First-principles data

When monoclinic SrAl2O4 (space group C2, #5) is calculated with HSE06 with spin-orbit coupling, the computed energy gap is 5.90 eV. Measurements on SrAl2O4 (P21) find a band gap of 6.5 eV.
We ran HSE06+D3 on stannite CuZn2GaSe4 (space group I-42m, #121) and found that its computed minimum direct band gap is 1.95 eV, its computed E_gap with SO coupling is 1.87 eV, its density ρ is 5.55 g/cm³ and its E_hull (compound itself excluded from the hull) is 3 meV per atom.
When a (0 0 1)-oriented surface of tetragonal Pd5InSe2 (space group I4/mmm, #139) is calculated with r2SCAN+rVV10, the surface formation energy is 0.26 J/m2.
When ε-Ag2V4O11 (space group C2/m, #12) is calculated with r2SCAN, of the electrons alone, at long wavelengths, the birefringence is 0.252 and the n is 2.544.